DFT results

| Crystal | Symmetry | System | Functional | Remark | Result | measured |
|---|---|---|---|---|---|---|
| Hf₂Ir₃Ni₃ | Pmmm, No. 47 | biaxially strained by +0.75% in the (010) plane | r2SCAN | - | a 3.882 Å; b-axis length 3.841 Å; c-axis length 7.618 Å; ρ 16.22 g/cm³; mean NN distance 2.698 Å; d_min(Ir–first shell) 2.685 Å | - |
| CoSn₄ | P4/nbm, No. 125 | biaxially strained by +1% in the (001) plane | PBEsol | - | a 6.223 Å; c-axis length 5.673 Å; ρ 8.068 g/cm³; mean NN distance 2.682 Å; d_min(Co–first shell) 2.682 Å; maximum first-shell bond length around cobalt 2.682 Å | - |
| MgZn₂O₃ | P3̄m1, No. 164 | - | r2SCAN | - | a 3.006 Å; c-axis length 14.73 Å; ρ 5.850 g/cm³; mean NN distance 2.120 Å | - |
| Pb₇SnS₆Se₂ | P2/m, No. 10 | - | HSE06 | - | a 7.349 Å; b-axis length 4.241 Å; c-axis length 14.08 Å; ρ 7.377 g/cm³; mean NN distance 2.979 Å; angle β between the conventional lattice vectors a and c 100.0 ° | - |
| Al₂B₄As₃PSb₂ | Cm, No. 8 | - | HSE06 | - | a 19.35 Å; b-axis length 3.668 Å; c-axis length 6.351 Å; ρ 4.653 g/cm³; mean NN distance 2.169 Å; angle β between the conventional lattice vectors a and c 109.2 ° | - |
| HfMnAu₆ | C2/m, No. 12 | - | PBEsol | - | a 8.957 Å; b-axis length 4.139 Å; c-axis length 8.301 Å; ρ 17.28 g/cm³; mean NN distance 2.838 Å; angle β between the conventional lattice vectors a and c 117.9 ° | - |
| MnFe₃Si₄ | R3, No. 146 | biaxially strained by -0.8% in the (0001) plane | PBEsol | - | a 6.221 Å; c-axis length 7.724 Å; ρ 6.443 g/cm³; mean NN distance 2.261 Å; d_min(Fe–first shell) 2.253 Å; maximum first-shell bond length around iron 2.727 Å | - |
| Ne | Im-3m | - | HSE06+D3 | doubtful: two programs disagree under rVV10 | a 3.310 Å; ρ 1.849 g/cm³; mean NN distance 2.866 Å; d_min(Ne–first shell) 2.866 Å; maximum first-shell bond length around neon 2.866 Å | Ne (fcc, Fm-3m): density = 1.51 g/cm³ |
| B₂PAs | P3m1, No. 156 | - | PBEsol | - | a 3.272 Å; c-axis length 5.425 Å; ρ 4.210 g/cm³; mean NN distance 1.987 Å; d_min(B–first shell) 1.965 Å; maximum first-shell bond length around boron 2.089 Å | - |
| Hf₄AlC₂Se | P6̄m2, No. 187 | - | r2SCAN | - | a 3.345 Å; c-axis length 13.34 Å; ρ 10.85 g/cm³; mean NN distance 2.425 Å | - |
| Fe3GeTe2 | P63/mmc | - | rVV10 | - | a 4.069 Å; c-axis length 16.64 Å; ρ 6.897 g/cm³; mean NN distance 2.485 Å | a = 3.991, c = 16.336 Å (single crystal, 295 K, single-crystal X-ray diffraction), density = 7.3 g/cm³ (hexagonal, calculated from X-ray cell) |
| Fe₃NiSi₄ | R3, No. 146 | - | PBEsol | - | a 6.228 Å; c-axis length 7.713 Å; ρ 6.510 g/cm³; mean NN distance 2.279 Å; d_min(Fe–first shell) 2.266 Å; maximum first-shell bond length around iron 2.739 Å | - |
| Mn3Fe4Co | P2/m | at 10 GPa | PBEsol | - | a 2.363 Å; b-axis length 3.907 Å; c-axis length 8.972 Å; ρ 8.996 g/cm³; mean NN distance 2.353 Å; d_min(Co–first shell) 2.363 Å | - |
| Ag₂ZnSiS₄ | Pc, No. 7 | uniaxial strain ε = -1.5% along [010] | HSE06 | - | a 6.457 Å; b-axis length 6.501 Å; c-axis length 10.25 Å; ρ 4.324 g/cm³; mean NN distance 2.257 Å; d_min(Si–first shell) 2.126 Å | unstrained Ag2ZnSiS4 (monoclinic, Pc): density = 4.366 g/cm³ (calculated from X-ray cell) |
| beta-tin selenide | - | biaxially strained by -3% in the (001) plane | r2SCAN+rVV10 | - | a 4.120 Å; b-axis length 11.44 Å; c-axis length 4.314 Å; ρ 6.459 g/cm³; mean NN distance 2.689 Å; d_min(Se–first shell) 2.689 Å | unstrained SnSe (orthorhombic, Pnma): density = 6.179 g/cm³ (300 K) |
| Mg₂YAsO₆ | R3, No. 146 | ordering with R3 symmetry, 100% of pairs unlike | HSE06 | - | a 5.178 Å; c-axis length 13.98 Å; ρ 4.732 g/cm³; mean NN distance 1.917 Å | - |
| ordered HgSe₀.₈Te₀.₂ | R3m, No. 160 | biaxially strained by +3% in the (0001) plane | r2SCAN | - | a 4.569 Å; c-axis length 52.93 Å; ρ 7.531 g/cm³; mean NN distance 2.709 Å; d_min(Te–first shell) 2.820 Å; maximum first-shell bond length around tellurium 2.851 Å | - |
| Co₃PtNi₂ | I4₁/amd, No. 141 | - | PBEsol | - | a 3.585 Å; c-axis length 21.02 Å; ρ 12.03 g/cm³; mean NN distance 2.469 Å; d_min(Pt–first shell) 2.535 Å; maximum first-shell bond length around platinum 2.543 Å | - |
| ordered SrMn₂Si₁.₅Ge₀.₅ | Amm2, No. 38 | - | PBEsol | - | a 5.642 Å; b-axis length 5.639 Å; c-axis length 10.84 Å; ρ 5.317 g/cm³; mean NN distance 2.508 Å; d_min(Si–first shell) 2.337 Å | - |
| C₃₄H₂₆ | P1̄, No. 2 | under 0.5 GPa pressure | rVV10 | - | a 6.232 Å; b-axis length 7.950 Å; c-axis length 11.29 Å; ρ 1.325 g/cm³; mean NN distance 1.132 Å; d_min(H–first shell) 1.088 Å | - |
| PdNi2In | P4/mmm | -1% biaxial strain in the (001) plane | r2SCAN | - | a 3.806 Å; c-axis length 3.811 Å; ρ 10.19 g/cm³; mean NN distance 2.691 Å; d_min(In–first shell) 2.691 Å; maximum first-shell bond length around indium 2.693 Å | - |
| TaNb₂MoCo₈ | P3m1, No. 156 | - | PBEsol | - | a 4.684 Å; c-axis length 7.627 Å; ρ 10.71 g/cm³; mean NN distance 2.455 Å; d_min(Mo–first shell) 2.735 Å; maximum first-shell bond length around molybdenum 2.855 Å | - |
| Hf6SnBi2 | P-62m | P-62m order with 50% unlike pairs | r2SCAN | - | a 7.651 Å; c-axis length 4.047 Å; ρ 13.01 g/cm³; mean NN distance 2.903 Å | - |
| CaPt₆B₂ | P6/mmm, No. 191 | under 3 GPa pressure | r2SCAN | - | a 5.528 Å; c-axis length 5.464 Å; ρ 14.15 g/cm³; mean NN distance 2.228 Å; d_min(Pt–first shell) 2.123 Å; maximum first-shell bond length around platinum 2.123 Å | - |